Within DFT (PBEsol), tetragonal Al1 H5 Na2 (P4/mmm, tetragonal) is found to have an optical absorption threshold at 10 per micron of 4.694 eV, a reflectivity at 589 nm of 9.771 %, a refractive index at 589 nm of 1.909, an extinction coefficient k at 589 nm of 0.000, a refractive index at 193 nm of 2.446 and an extinction coefficient k at 193 nm of 1.636. monoclinic Fe4 Mo3 Nb1 Ti4 (P2/m, monoclinic) (at 4 gigapascals) was studied in r2SCAN meta-GGA, where its longest Fe bond length in the first coordination shell equals 3.020 angstrom and its volume change equals -1.860 %. Within r2SCAN meta-GGA, rhombohedral Cd1 Mg1 S1 Se1 (R3m, rhombohedral) is found to have a V/N of 25.7 Å³ per atom. La4CuIn3 (P4/mmm) was studied in PET-OMat-S (machine-learned potential), where its Hill-averaged shear modulus GH equals 18.35 GPa, its Hill-averaged Young's modulus equals 48.73 GPa, its stiffness matrix element C11 equals 58.70 GPa, its stiffness matrix element C12 equals 39.17 GPa, its stiffness matrix element C13 equals 41.57 GPa and its stiffness matrix element C33 equals 61.97 GPa. Te (C2/c) was studied in r2SCAN+D3(BJ) (remark: doubtful: the gap is so narrow that the bands may be crossed or inverted), where its calculated Eg (direct) equals 0.356 eV. In experiments on Te (P3121), the band gap is 0.34 eV (at 10 K, by optical absorption, on a single crystal). Within DD-r2SCANH, tetragonal Mg1 Rb1 Sb1 (P4/nmm, tetragonal) is found to have a calculated Eg (direct) of 2.100 eV. Within PET-OMAD-S (machine-learned potential), trigonal Ge1 In1 Te3 (P3̄1m, trigonal) (remark: doubtful: it includes the strain energy of another functional's geometry) is found to have a formation energy of -0.15 eV per atom. orthorhombic Ge6 S2 Se3 Sn1 Te2 (Imm2, orthorhombic) (at 4 gigapascals) was studied in HSE06 hybrid DFT, where its calculated band gap equals 0.00 eV. triclinic Al10 As2 Ga1 In1 N10 (P1, triclinic) was studied in r2SCAN meta-GGA, where its longest In bond length in the first coordination shell equals 2.229 angstrom. tetragonal Nb1 Si2 Ta1 Y2 (P4̄m2, tetragonal) was studied in r2SCAN meta-GGA, where its lattice parameter along the a axis equals 4.012 angstrom, its lattice constant c equals 7.737 angstrom, its ρ equals 6.771 g/cm³ and its mean NN distance equals 2.806 angstrom. Within HSE06 hybrid DFT, NbCoCu4 (F-43m) (remark: doubtful: a missing or small moment may come from starting with too little spin, or none) is found to have a near-Fermi-level density of states (DOS, window half-width ≈ 0.2 eV) of 0.158 states/eV per atom, a Hill-averaged shear modulus GH of 52.71 GPa, a Hill-averaged Young's modulus of 144.0 GPa, a stiffness matrix element C11 of 293.8 GPa, a stiffness matrix element C12 of 121.2 GPa and a stiffness matrix element C44 of 37.46 GPa. Within PET-OMat-S (machine-learned potential), trigonal Co2 Cu3 In5 (P3m1, trigonal) is found to have a formation energy of 0.25 eV per atom. Within MACE-MPA-0+D3(BJ) (machine-learned potential), trigonal Hf2 Pt2 S10 V1 (P3̄m1, trigonal) (remark: without LO-TO splitting) is found to have a highest phonon wavenumber at q = 0 (without LO–TO splitting) of 341 cm^-1. orthorhombic As4 N6 O1 (Pnnm, orthorhombic) was studied in DFT (PBEsol), where its CBM effective mass equals 0.34 mₑ. Within r2SCAN50, monoclinic Cu3 Se2 Tl1 (C2/m, monoclinic) ((001) plane strained biaxially by -1.5%) (remark: doubtful) is found to have a calculated Eg (direct) of 3.520 eV. MgCd2Hg2Te5 (Imm2) (+1.5% biaxial strain in the (001) plane) was studied in DFT (PBEsol), where its calculated Eg (direct) equals 0.228 eV. Within TM, ZnNbF6 (Fm-3m) (-1% biaxial strain in the (001) plane) (remark: doubtful: the average over energy may be far from the value at the Fermi level itself, and can even change the other way) is found to have a near-Fermi-level density of states (DOS, window half-width ≈ 0.2 eV) of 1.824 states/eV per atom. monoclinic Ge6 Se5 Te1 (C2/m, monoclinic) (at 2 gigapascals) was studied in r2SCAN meta-GGA, where its V/N equals 22.4 Å³ per atom. Nb3Ni2Si3Ge (Cm) was studied in DFT (PBEsol), where its formation energy equals -0.56 eV per atom. Within HSE06 hybrid DFT, rhombohedral As1 H1 Sr1 (R3m, rhombohedral) is found to have a calculated Eg (direct) of 2.448 eV, an orientationally averaged effective hole mass (harmonic average) of 0.273 mₑ and a median optical transition energy of 5.311 eV. monoclinic O6 Sn1 Y2 Zn1 (C2/m, monoclinic) (at 7.5 gigapascals) was studied in r2SCAN meta-GGA, where its longest Y bond length in the first coordination shell equals 2.296 angstrom and its volume change equals -4.721 %. Within r2SCAN meta-GGA, tetragonal Co2 Mo1 Nb1 Si4 (P4̄m2, tetragonal) is found to have a V/N of 12.8 Å³ per atom. rhombohedral Co3 Cu2 Ni2 (R3m, rhombohedral) (at 3 gigapascals) was studied in r2SCAN meta-GGA, where its V/N equals 10.7 Å³ per atom. Within RPA@r2SCAN, cubic Ge1 Mn1 Rh1 Zr1 (F4̄3m, cubic) is found to have a formation energy of -0.50 eV per atom.